Computed values

With HSE06, we obtain for wurtzite ZnS (P6_3mc) a mean atomic volume of 20 Å^3/atom. In the lab, it shows a volume of 19.81 Å³/atom (diffraction).